According to SevenNet-l3i5 (machine-learned potential), trigonal Pb2Sn2CdTe5 (space group P3m1) has a formation energy of -0.4 eV per atom.
At the LDA level, tetragonal CaMgZn2Al (space group I-4m2) (ε_biax = +1.5% in the (001) plane) shows a density of states within about 0.2 eV of the Fermi level of 0.496 states/eV per atom.
According to rVV10, Zn2F3I (space group Cm) has a theoretical band gap of 2.5 eV.
At the r²SCAN level, chalcopyrite CdGeP2 (ε_biax = -1% in the (110) plane) shows a lowest optical phonon at the zone centre (negative if imaginary) of 63.51 cm⁻¹.
According to HISS, tetragonal VMoO5 (space group P4/n) has a largest spin moment on one atom of 0.783 μB. In the lab, it shows an ordered moment of 0.41 μB (for V, 2 K, neutron powder diffraction).
At the HSE06 level, B19 MoRh (space group Pmma) (-1.2% uniaxial strain along [010]) shows a volume of 14 Å³ per atom.
At the LDA level, hexagonal Sc3AgGa5 (space group P-62m) shows a density of states within about 0.2 eV of the Fermi level of 0.408 states/eV per atom.
At the GLLB-SC level, tetragonal PbZn3S4 (space group I-42m) shows an electron effective mass of 0.35 electron masses.
According to PBEsol, rhombohedral GaAl3BAs5 (space group R3m) has a lowest optical phonon at the zone centre (negative if imaginary) of 46.04 cm⁻¹.
At the r²SCAN level, Ba2ZrPdO6 (space group Fm-3m) shows a bulk modulus of 165 GPa.
At the PBEsol level, scheelite-type YVO4 shows a bulk modulus of 154 GPa. Measurements on it find a bulk modulus of 138 GPa (powder, high-pressure XRD).
At the r²SCAN level, orthorhombic InAl3P3As (space group Pmm2) shows a formation energy of -0.6 eV per atom.
According to PBEsol, rhombohedral KLi2Bi (space group R-3m) (remark: doubtful) has a lattice thermal conductivity along the c axis at 300 K of 0.526 W/(m K).
According to MS0, rhombohedral Al2CO (space group R-3m) has a theoretical smallest direct gap of 1.335 eV.
At the r²SCAN level, tetragonal BeCu2SiS4 (space group I-42m) (ε_biax = +1% in the (100) plane) shows a lattice constant c of 10.70 Å, a density of 3.626 g/cm³, a mean distance to the nearest neighbour of 2.187 Å, a shortest distance from Si to its first shell of neighbours of 2.162 Å, a longest distance from Si to its first shell of neighbours of 2.162 Å and a strain normal to the (100) plane of -1.120 %.
At the PBEsol level, In3AlN3Sb (space group Pmm2) shows a lowest optical phonon at the zone centre (negative if imaginary) of 69.33 cm⁻¹.
At the LDA level, cubic SrYIr4 (space group F-43m) shows a density of states within about 0.2 eV of the Fermi level of 0.936 states/eV per atom.
According to RPA@r2SCAN, trigonal WTaSi2C4 (space group P3m1) has a formation energy of 0.1 eV per atom.
According to WC, Ba2ZnAsP (space group Ima2) has a formation energy of -0.9 eV per atom.
According to PBEsol+SOC, tetragonal Na2Fe2OTe2 (space group I4/mmm) has a magnetic moment of 1.1 μB per atom.
At the r²SCAN level, monoclinic Fr2K4I4BrCl (space group Cm) shows an electron effective mass of 0.37 electron masses.
At the PBEsol+DMFT level, cubic Ni5Al3 (space group Im-3m) shows a largest lasting moment of a d shell in the paramagnet of 0.115 μB, a largest instantaneous moment of a d shell of 1.027 μB and a mass enhancement of the quasiparticles of 1.356.
According to WC, BaO (space group P42/mnm) has a theoretical band gap of 1.8 eV. Measurements on BaO (phase not stated) find a band gap of 3.8 eV (123 to 303 K).
At the PET-OMat-S (machine-learned potential) level, hexagonal Lu4SnC2P (space group P-6m2) shows a volume of 20 Å³ per atom.